1. lonsdaleite (C) (P63/mmc), -1% biaxial strain in the (0001) plane: LDA directionally averaged hole effective mass (harmonic mean) 0.461 m₀ [lab value: unstrained C (diamond, Fd-3m): hole mass 0.75 m_e (298 K)]
2. CuNbO$_3$ (R-3c, no. 167), -3.6% [1-100] uniaxial strain: PET-OMat-S (machine-learned potential) strain energy E$_s$ 7.438 meV/atom, uniaxial stress (tension positive) -5.332 GPa
3. InGaTe$_2$ (I222, no. 23), +2% (010) biaxial strain: r²SCAN+SOC V/N 31.8 Å^3/atom
4. DyRuSi (Pnma, no. 62): PBE density of states within about 0.4 eV of the Fermi energy 1.850 states/eV per atom, spin polarization near the Fermi level -64.28 %, max. atomic spin moment m$_s$ 4.792 Bohr magnetons
5. ilmenite cadmium metastannate: PBE+D3(BJ) E − E(R32) -41.12 meV/atom
6. Al$_3$GaSb$_2$As$_2$ (Fmm2, no. 42), +1.6% (001) biaxial strain: MACE-MPA-0 (machine-learned potential) V/N 26.8 Å^3/atom
7. Ge$_3$Si (C2/m, no. 12): PBE calculated E$_{gap}$ 0.16 eV
8. hafnium diselenide (HfSe$_2$), freestanding sheet: HSE06 calculated E$_{gap}$ 1.18 eV
9. NaLaHfPbO6 (F-43m): PBE formation energy per atom -2.30 eV per atom
10. InSc$_2$AlO$_6$ (R3, no. 146): LDA directionally averaged hole effective mass (harmonic mean) 1.769 m₀
11. Ru$_2$Ge (P6$_3$/mmc, no. 194), at a pressure of 4.5 GPa: r²SCAN density of states within about 0.2 eV of the Fermi energy 0.936 states/eV per atom, spin polarization near the Fermi level -50.96 %, max. atomic spin moment m$_s$ 1.133 Bohr magnetons
12. LiAgFeTe$_2$ (C2/m, no. 12), at a pressure of 6 GPa: PBEsol (remark: not the ground state) magnetic moment per atom 0.58 μB/atom
13. TaSi$_4$C$_5$ (P3m1, no. 156): PET-OMat-S (machine-learned potential) Hill shear modulus 119.7 GPa, Young's modulus E in the Hill approximation 299.6 GPa, single-crystal elastic constant C11 416.6 GPa, single-crystal elastic constant C12 93.32 GPa, single-crystal elastic constant C13 82.62 GPa, single-crystal elastic constant C33 462.1 GPa
14. NaBiTe$_2$ (P3m1, no. 156): PET-OMat-S (machine-learned potential) lowest zone-center optical phonon frequency (negative if imaginary) 37.30 cm⁻¹
15. Ag$_2$CuSn (Pmn2$_1$, no. 31), at a pressure of 12 GPa: CHGNet 0.3.0 (machine-learned potential) V/N 16.2 Å^3/atom
16. LiCH3O3 (Pna21), at 4 GPa: r²SCAN+D3(BJ) volume strain ε$_V$ -12.66 %
17. KCNSe (Pbcm, no. 57): vdW-DF electron effective mass 0.61 m₀
18. zinc-blende cadmium sulfide: LDA compression modulus 64 GPa [lab value: CdS (P63mc): bulk modulus 62 GPa]
19. trigonal Se (P3221), +1.6% uniaxial strain along [11-20]: PBE+D4 calculated smallest direct gap 0.531 eV [lab value: unstrained Se (P3221): smallest direct gap 1.95 eV (at an unstated temperature)]
20. cubic perovskite strontium stannate: r²SCAN Hill shear modulus 102.3 GPa, Young's modulus E in the Hill approximation 254.8 GPa, single-crystal elastic constant C11 324.9 GPa, single-crystal elastic constant C12 88.12 GPa, single-crystal elastic constant C44 92.74 GPa
21. face-centered cubic iridium: GFN1-xTB (tight binding) compression modulus 212 GPa [lab value: bulk modulus 360 GPa (fcc, powder, 298 K, XRD compression EoS fit)]
22. Cs$_2$K$_3$AgO$_2$Te (P-4m2, no. 115): PBEsol (remark: doubtful) directionally averaged hole effective mass (harmonic mean) 1.371 m₀
23. Ga$_5$As$_2$Sb$_3$ (R3m, no. 160), -1.5% [0001] uniaxial strain: PBE+D3 calculated E$_{gap}$ 0.00 eV
24. La$_2$Mn$_2$I (P-6m2, no. 187): PBE density of states within about 0.2 eV of the Fermi energy 1.086 states/eV per atom